DFT results

Formula & Space group & System & experiment & Functional & Remark & Result \\
\hline
rock-salt magnesium telluride & - & initial structure: rock salt & - & r2SCAN+D3(BJ) & doubtful: it includes the strain energy of another functional's geometry & total energy per atom referenced to the zinc-blende (B3) structure 31.42 meV atom⁻¹ \\
zinc-blende Si0.5Ge0.5 & - & - & - & GW (G₀W₀@PBEsol) & - & computed minimum direct band gap 2.423 eV \\
La2YAlO6 & R-3 & - & - & SevenNet-l3i5 (machine-learned potential) & - & second-order elastic constant C44 42.89 GPa; Voigt-Reuss-Hill Poisson ratio ν_VRH 0.336; v_L (polycrystal) 5.898 km/s; polycrystalline shear wave velocity 2.934 km/s; θ_D from elastic constants 413.1 K \\
TlCrRhO4 & C2/c & - & - & PBE+U & - & unit cell dimension a 5.983 Å; lattice parameter b 8.158 Å; lattice parameter c 16.89 Å; lattice angle β of the conventional cell 98.20 deg \\
Ag4Ga4SSe7 & Pm & same cell size and shape as In4Ga4SSe7 & - & PBEsol+D3(BJ) & - & DOS near E_F (about ±0.4 eV) 0.287 states/eV per atom \\
La4N2Se3 & Pnnm & - & - & MACE-MPA-0+D3(BJ) (machine-learned potential) & doubtful: it relaxed to a cell whose proportions differ from the given one's by over 8% & Voigt–Reuss–Hill shear modulus 25.58 GPa; aggregate Young's modulus Y (VRH) 65.24 GPa \\
P4S5 & P21/m & -0.75% uniaxial strain along [001] & - & PBE0 & - & computed minimum direct band gap 4.002 eV \\
Heusler AuCuZn2 & Fm-3m & +1% uniaxial strain along [111] & unstrained AuCuZn2 (Fm-3m): volume 14.38 Å³/atom (diffraction) & SevenNet-l3i5 (machine-learned potential) & - & V/N 14.8 Å^3/atom \\
Mo3TiS8 & P-6m2 & - & - & r2SCAN+rVV10 & doubtful: it includes the strain energy of another functional's geometry & formation enthalpy -1.13 eV atom⁻¹ \\
NiCuIn3 & P3m1 & - & - & PBE & - & D_calc 8.140 g/cm3; mean distance to the closest neighbouring atom 2.669 Å; unit cell dimension a 4.529 Å; lattice parameter c 5.359 Å; mean first-shell distance at the In site 2.981 Å \\
W2MoS6 & - & ultrathin sheet, uniaxial Δa/a_0 = +4.8% at fixed transverse dimensions, with a the shortest lattice vector & - & PBE & - & average electron effective mass 0.33 m₀ \\
tin tetrafluoride (SnF4) & I4/mmm & - & a = 4.05, c = 7.93 Å (tetragonal), density 4.78 g/cm³ (tetragonal) & PBE+D3(BJ) & - & unit cell dimension a 4.139 Å; D_calc 4.627 g/cm3; mean distance to the closest neighbouring atom 1.969 Å \\
ordered Sc0.5In0.5N & P3m1 & - & - & PBE & - & V/N 12.3 Å^3/atom \\
TiSiC2 & P-4m2 & - & - & r²SCAN & - & directionally averaged hole effective mass (harmonic mean) 1.237 m₀ \\
Ti3AlN & Pm-3m & - & - & TPSS & - & computed band gap 0.00 eV \\
ordered Hg0.75Zn0.25Te & P-4m2 & (001)-plane biaxial strain: +2.4% & - & AM05 & - & elastic strain energy 5.002 meV atom⁻¹; average in-plane stress (tensile positive) 0.949 GPa \\
LaYAl2Se6 & R32 & - & - & PBEsol & - & directionally averaged hole effective mass (harmonic mean) 0.288 m₀ \\
ZrC & P63mc & - & ZrC (Fm-3m): density 6.44 g/cm³ & PBEsol & - & D_calc 5.873 g/cm3; mean distance to the closest neighbouring atom 2.180 Å; unit cell dimension a 3.770 Å; lattice parameter c 9.487 Å; average distance from the Zr site to its 4 nearest neighbors 2.246 Å \\
Mg2CdZnO4 & Pm & -1.6% biaxial strain in the (001) plane & - & revPBE+D3(BJ) & - & average electron effective mass 0.26 m₀ \\
SRO (SrRuO3) & Pm-3m & same cell size and shape as SrNbO3 & - & PBE & - & mean distance to the closest neighbouring atom 2.198 Å; average distance from the Ru site to its 6 nearest neighbors 2.030 Å \\
Na2NiCl4 & I41/amd & spins alternating (001) planes & - & PBE & - & net magnetization 0.00 μB per atom \\
MgZnTe2 & P3m1 & +1.6% biaxial strain in the (0001) plane & - & PBE+D3(BJ) & - & V/N 31.2 Å^3/atom \\
Nd2O3 & P-3m1 & - & ordered moment 1.87 μB (for Nd, give or take 0.1, at 0.28 K, by neutron diffraction, on a polycrystal) & r²SCAN & - & DOS near E_F (about ±0.2 eV) 1.835 states/eV per atom; spin polarisation near the Fermi level 100 %; maximum local spin moment 2.706 Bohr magnetons \\
SnGe2Si2 & R3m & -1.2% biaxial strain in the (0001) plane & - & PBE & - & DOS near E_F (about ±0.2 eV) 0.180 states/eV per atom; elastic strain energy 2.980 meV atom⁻¹; average in-plane stress (tensile positive) -1.505 GPa \\